Calculated properties

Crystal	Symmetry	System	Method	Theoretical energy gap [eV]	experiment
Y2GaGe	P2_1/m	-	DFT-r2SCAN	0.00	-
wurtzite ZnO	-	structure from r2SCAN relaxation	G₀W₀@PBE	2.82	band gap = 3.2 eV (300 K)
RbPuV2O8	C2/m	-	DFT-HSE06	2.60	-
FrPoF6	R-3m	-	DFT-r2SCAN	0.64	-
AgZnInSe3	Cm	-	GW (G₀W₀@r2SCAN)	1.18	-
bytízite (Cu3SbSe3)	-	structure from r2SCAN relaxation	G₀W₀@r2SCAN	1.29	optical gap = 0.95 eV (roughly, from a Tauc plot for an indirect gap, at room temperature, by optical absorption, on a powder)
half-Heusler YNiSb	-	structure from r2SCAN relaxation	G₀W₀@HSE06	0.65	-
chalcopyrite CuInS2	I-42d	on the r2SCAN structure	G₀W₀@r2SCAN	1.00	band gap = 1.53 eV (chalcopyrite, 300 K)